First-principles data

According to r2SCAN, Mo$_6$C$_5$ (P6$_3$/mmc, #194) has a bulk modulus of 337 GPa.
At the r2SCAN level, La$_5$IrS$_4$ (I4/m, #87) shows a bulk modulus of 73 GPa.
According to r²SCAN+rVV10, Ga12SbAs4P7 (Cm) has a bulk modulus of 81 GPa.
At the r²SCAN+rVV10 level, Ba$_2$LaO$_3$ (Immm, #71) shows a bulk modulus of 93 GPa.
According to r2SCAN, Li$_3$TaTe$_4$ (I$\bar{4}$3m, #217) has a bulk modulus of 28 GPa.
According to r2SCAN, HfNbB$_2$ (Cmcm, #63) has a bulk modulus of 212 GPa.
In the lab, TiAl3 (I4/mmm) shows a bulk modulus of 97 GPa (ultrasonic pulse echo). According to r2SCAN, L12 TiAl3 (Pm-3m) has a bulk modulus of 116 GPa.
At the r2SCAN level, PtZn$_3$ (Pmmn, #59) shows a bulk modulus of 139 GPa.
At the r2SCAN level, anti-Ruddlesden–Popper Ca$_4$As$_2$O (I4/mmm, #139) shows a bulk modulus of 62 GPa.
According to r2SCAN, niobium pentoxide (Nb$_2$O$_5$) (I4mm, #107) has a bulk modulus of 168 GPa.
At the r²SCAN+rVV10 level, Hf2O3Te (Pca21) shows a bulk modulus of 77 GPa.
According to r2SCAN, CsNa$_2$Lu$_7$O$_{12}$ (C2/m, #12) has a bulk modulus of 58 GPa.